{"compound": "NbRuPt2", "space_group": "No. 123", "system": "Cu substituting for Pt, 25% Cu", "method": "PBEsol", "density of states N(E) averaged over approximately EF ± 0.4 eV [states/eV per atom]": 0.444}
{"compound": "ZrMo3S5Te3", "space_group": "No. 156", "system": "neutral Te antisite on the S site (site 2 of 5), 36-atom cell", "method": "rVV10", "density of states N(E) averaged over approximately EF ± 0.4 eV [states/eV per atom]": 0.255, "DOS spin polarization near EF [%]": 16.96, "highest spin magnetic moment among all atomic sites [Bohr magnetons]": 0.269}
{"compound": "Sc2Co3Pt", "space_group": "No. 166", "system": "Zn substituting for Co, 16.7% Zn", "method": "LDA", "density of states N(E) averaged over approximately EF ± 0.4 eV [states/eV per atom]": 1.059, "DOS spin polarization near EF [%]": -25.26, "net spin magnetic moment per cell [Bohr magnetons]": 2.861, "highest spin magnetic moment among all atomic sites [Bohr magnetons]": 0.752}
{"compound": "ordered Sn0.125Ge0.625Si0.25", "space_group": "No. 156", "system": "As substituting for Si (site 3 of 4), 6.25% As", "method": "rMS-RPBEl", "density of states N(E) averaged over approximately EF ± 0.4 eV [states/eV per atom]": 0.135}
{"compound": "Ti6RuCu5", "space_group": "Cm", "system": "neutral H interstitial, 36-atom cell", "method": "SOGGA", "density of states N(E) averaged over approximately EF ± 0.4 eV [states/eV per atom]": 0.768}
{"compound": "MgScPt4Si2", "space_group": "No. 38", "system": "neutral Mg antisite on the Si site (9-fold site), 24-atom cell", "method": "r²SCAN+SOC", "density of states N(E) averaged over approximately EF ± 0.4 eV [states/eV per atom]": 0.314}
{"compound": "HfSeTe", "space_group": "No. 8", "system": "I substituting for Te (site 4 of 5), 1 in 10", "method": "r²SCAN+D3(BJ)", "density of states N(E) averaged over approximately EF ± 0.4 eV [states/eV per atom]": 0.249}
{"compound": "Au15AgIn4", "space_group": "P4/mmm", "method": "AM05", "density of states N(E) averaged over approximately EF ± 0.4 eV [states/eV per atom]": 0.323}
{"compound": "Ti3Nb2", "space_group": "No. 139", "method": "r²SCAN+SOC", "density of states N(E) averaged over approximately EF ± 0.4 eV [states/eV per atom]": 1.524}
{"compound": "HfZrN", "space_group": "No. 156", "method": "HSE06", "density of states N(E) averaged over approximately EF ± 0.4 eV [states/eV per atom]": 0.540}
{"compound": "L12 Fe3Ga", "space_group": "Pm-3m", "method": "HSE06", "density of states N(E) averaged over approximately EF ± 0.4 eV [states/eV per atom]": 0.515, "DOS spin polarization near EF [%]": -46.97, "highest spin magnetic moment among all atomic sites [Bohr magnetons]": 2.929, "expt.": "Fe3Ga (Fm-3m): ordered moment 1.7 μB (for Fe)"}
{"compound": "InGa3N2As2", "space_group": "Pm", "system": "neutral As interstitial, 32-atom cell", "method": "r2SCAN", "density of states N(E) averaged over approximately EF ± 0.4 eV [states/eV per atom]": 0.145}